With HSE06, we obtain for RaIn2Te4 [I422] a theoretical energy band gap of 1.58 eV.
Calculations on TaRuSb [F-43m] with HSE06 yield a theoretical energy band gap of 1.30 eV.
With HSE06, we obtain for CuRhSnSe4 [Imma] a theoretical energy band gap of 0.78 eV.
Calculations on K3Pa2PuSe6 [C2/m] with HSE06 (remark: HSE06 closes the semilocal gap, though in our runs on magnetic salts it nearly always widened so narrow a gap, so its electrons may have settled in another state) yield a theoretical energy band gap of 0.00 eV.
Experiment gives C16H24Cl4CuN2 (C2) an optical gap of 2.53 eV (ligand-to-metal charge-transfer edge). Calculations on C16H24Cl4CuN2 [C2] with HSE06 yield a theoretical energy band gap of 2.96 eV.
Calculations on Co3As [Cmcm] with HSE06 yield a theoretical energy band gap of 0.00 eV.
With HSE06, we obtain for Cs3ScPu2Te6 [C2/m] a theoretical energy band gap of 1.79 eV.
Calculations on BaLaBiCuO5 [P4mm] with r2SCAN yield a theoretical energy band gap of 0.06 eV.
Calculations on V8Ni [I4/mmm] with r2SCAN yield a theoretical energy band gap of 0.00 eV.
Calculations on La3Co2Si2 [Pbcm] with r2SCAN yield a theoretical energy band gap of 0.00 eV.
Calculations on HfZrAsP [P6_3mc] with r2SCAN yield a theoretical energy band gap of 0.00 eV.
With HSE06, we obtain for W2N [P63/mmc] a theoretical energy band gap of 0.00 eV.